Task: estimate the GGA-PBE result for Zr₂Al (I4/mcm, #140).
Answer: density of states within about 0.2 eV of the Fermi energy 1.141 states/eV per atom

Task: estimate the GGA-PBEsol result for In₃AlGa₂N₆ (Cm, #8).
Answer: ΔH_f -0.35 eV/atom

Task: estimate the GGA-PBE result for a Mg atom occupying an Al lattice site (Mg_{Al}) (site 3 of 4) in InGaAl₄N₆ (P3m1, #156) (substituted fraction x = 1/16).
Answer: unit-cell parameter a 3.217 Å, lattice parameter c 15.75 Å, average of the 4 shortest interatomic distances from the doping site 2.062 Å and ΔV_atom/V_atom 0.761 %

Task: estimate the HSE06 result for a sheet of SnPtSe4 (C2/m) (1 layer).
Answer: electron affinity (EA) 4.55 eV

Task: estimate the GGA-PBE result for the BaSnF₆(112̄0) surface (R3̄, #148) (7.6-Å-thick slab).
Answer: average nearest-neighbour interatomic distance 2.087 Å, film thickness t from the outermost nuclear positions 6.615 Å and shortest interatomic distance 1.971 Å

Experiment gives TiS3 (P21/m) a band gap of 0.9 eV (77 K, photocurrent spectroscopy).
Task: estimate the PBE+D3(BJ) result for TiS₃ (P2₁/m, #11).
Answer: calculated widest band gap in the vicinity of the Fermi level 0.236 eV and calculated gap between the highest occupied and lowest unoccupied levels 0.236 eV

Q: What does GGA-PBE give for VBC (P6̄m2, #187)?
A: The density of states within about 0.2 eV of the Fermi energy is 0.627 states/eV per atom and the Fermi-surface average of v_F is 4.461 10⁵ m/s.

Task: estimate the GGA-PBEsol result for the ordered Sb₂S₁.₅Te₁.₅(0 1 0) surface (Cm, #8) (4.1-Å-thick slab).
Answer: calculated minimum vertical band gap 1.475 eV